DFT results

formula; space group; system; method; remark; result; experiment
GeSi₅C₅Sn; P3m1; neutral C monovacancy (site 3 of 5), simulation box of 36 atoms; PBEsol; -; DOS within ~0.4 eV of E_F 0.217 states/eV per atom; -
MnFe2Ni; Pmmm; -; PET-OMat-S (machine-learned potential); -; enthalpy of formation 0.02 eV/atom; -
Sc₃AlInN₅; Imm2; -; PET-MAD-S 1.6 (machine-learned potential); -; Γ-point frequency of the computational cell's topmost phonon branch 711.6 cm^-1; -
ZrHfO₄; P2₁/m; Y on the Zr site, 1/4 substitution; PBEsol; -; "total spin moment m_s of the cell 0.999 Bohr magnetons; maximum local spin moment 0.358 Bohr magnetons"; -
TiOBr; Pmmn; -; PBE+D3(BJ); -; volume 17.7 A^3/atom; volume 18.77 Å³/atom (diffraction)
CsRbPtCl3Br3; R3m; -; PBE; -; effective mass of electrons 0.79 m0; -
2H-GaCuO₂(10-10) surface; P6₃/mmc; slab thickness = 5.2 Å; HSE06+D3(BJ); -; computed smallest valence-to-conduction band gap at the same k-point 2.832 eV; bulk GaCuO2 (Pna21): band gap 1.47 eV (powder, diffuse reflectance absorption edge)
Mg₂ZnS₃(11-20) surface; P-3m1; slab thickness = 9.1 Å; PBE+D3; -; computed E_gap 1.02 eV; -
GaN; -; (110) surface slab, thickness ~8 Å, Al replacing the outermost Ga atoms; LAK; -; EA 3.63 eV; -
CdHgS₂(11-20) surface; R3m; slab thickness = 4.2 Å; PBEsol; -; E_vac − E_VBM 5.83 eV; -
ZrTi₃Si₄; Pm; neutral Ti monovacancy (site 2 of 3), 32-atom cell, chemical potentials of the pure elements; PBE; -; E_form 3.10 eV; -
SiC; P3m1; Mo substituting for Si (site 2 of 5), 1 in 20; PBE; doubtful: the moment doesn't fit the electron count, so bands are partly filled on this k-mesh; "total spin moment m_s of the cell 0.876 Bohr magnetons; maximum local spin moment 0.679 Bohr magnetons"; -